rev-vdW-DF2 run on WSSe (space group P3m1) finished: computed largest eigenvalue gap in the neighborhood of the Fermi level = 0.435 eV, computed energy separation between the highest filled and lowest empty states = 0.435 eV [experimental value: WSSe (P3m1): optical gap = 1.89 eV (film, 1 layer, 4 K, reflectance contrast and photoluminescence)]